InPbI2Br in Cm / PET-MAD-S 1.6 (machine-learned potential) / heat of formation -0.88 eV per atom
K2GeSeTe in P21/m / BEEF-vdW / volume 39.1 Å^3/atom
CoCd3O4 in Pmmm / DFT-HSE06 / largest local magnetic moment (spin contribution) 2.710 μB
calcium metaphosphate in C2/m / DFT-PBEsol / heat of formation -2.41 eV per atom [lab value: CaP2O6 (amorphous): formation enthalpy = -587 kcal/mol (298 K, glassy)]
Ba2Ca2SiGeS8 in Pm / DFT (LDA) (remark: doubtful: it includes the strain energy of another functional's geometry) / heat of formation -1.62 eV per atom
CdBiO2I in I4mm / DFT-PBEsol / volume 20.2 Å^3/atom
Sc2AuO2 in I4/mmm / DFT-PBEsol / lowest ω_opt(Γ) (< 0 if imaginary) 65.96 cm⁻¹ / basal-plane ρe-ph at 300 K 16.97 uOhm cm / c-axis electron-phonon resistivity at 300 K 1457 uOhm cm / λe-ph 0.448 / electron mean free path λ (300 K) 8.946 nm
Pt2Co5NiGe4 in Fmm2 / MACE-MPA-0 (machine-learned potential) / heat of formation -0.17 eV per atom
stannite Cu2CdSnTe4, +2.25% uniaxial strain along [100] / PET-MAD-S 1.6 (machine-learned potential) / volume 30.5 Å^3/atom
FeIr3 in P4/mmm, +1.2% biaxial strain in the (110) plane / DFT-PBEsol / electronic density of states near the Fermi level (within about 0.4 eV) 1.100 states/eV per atom / ω_max(Γ) of the simulation cell 229.2 cm⁻¹ / largest local magnetic moment (spin contribution) 2.414 μB / energy relative to the unstrained structure 8.098 meV atom⁻¹ / average in-plane stress (tensile positive) 7.798 GPa
ordered NaGaSe0.5Te1.5 in C2 / DFT-PBEsol / heat of formation -0.61 eV per atom
TiCuCoAl in F-43m / DFT-PBEsol / electronic density of states near the Fermi level (within about 0.2 eV) 0.882 states/eV per atom / mean Fermi velocity ⟨vF⟩ 2.483 10⁵ m/s / GH 68.95 GPa / polycrystalline Young's modulus (Hill) 182.6 GPa / second-order elastic constant C11 224.5 GPa / second-order elastic constant C12 147.8 GPa
RuCoNiAl3 in P3m1 / BLYP / volume 13.0 Å^3/atom
Y2SeH4 in R-3m / DFT-HSE06 / Debye temperature from elastic wave velocities 505.4 K
Ti3N in Cmmm / MACE-MPA-0 (machine-learned potential) (remark: without LO-TO splitting) / ω_max(Γ) 488 cm⁻¹
ordered MgHf0.5Zr1.5In3 in I4mm, at 1.5 GPa / PET-OMAD-S (machine-learned potential) / lowest ω_opt(Γ) (< 0 if imaginary) 50.65 cm⁻¹
magnesium antimonate in C2/m / DFT-r2SCAN / heat of formation -1.74 eV per atom [lab value: MgSb2O6 (bystromite (tetragonal), P42/mnm): formation enthalpy = -1743 kJ/mol (powder, 298.15 K, high-temperature oxide melt solution calorimetry)]
NOF in P212121 / HSE06+D3(BJ) (remark: doubtful: it relaxed to a cell whose proportions differ from the given one's by over 8%) / theoretical band gap 5.31 eV
Ag2Al in C2/c, on the lattice of Ag2In / DFT-PBEsol / room-temperature resistivity 11.7 uOhm cm [lab value: unstrained Ag2Al (P63/mmc): resistivity = 29.7 μΩ cm (298 K)]
cadmium metaniobate in C2/m / DFT-HSE06 (remark: without LO-TO splitting) / ω_max(Γ) 877 cm⁻¹
I2BrF in C2/m / PBEsol+D3 (remark: doubtful: it relaxed to a cell whose proportions differ from the given one's by over 8%) / hole effective mass (harmonic mean over directions) 0.889 m0 / ω_max(Γ) of the simulation cell 394.6 cm⁻¹
Co2Ir2Ni in Cm / DFT-r2SCAN / electronic density of states near the Fermi level (within about 0.4 eV) 1.013 states/eV per atom / degree of spin polarisation around EF -22.77 % / ω_max(Γ) of the simulation cell 236.7 cm⁻¹ / largest local magnetic moment (spin contribution) 2.073 μB / mixing energy relative to Ir4Ni and Co4Ni in the I4/m structure 25.35 meV atom⁻¹
SrCu2O2 in I41/amd, +0.8% uniaxial strain along [110] / DFT-r2SCAN / ε(0) 13.8
SrMgAuGa in R3m / DFT-r2SCAN / theoretical band gap 0.00 eV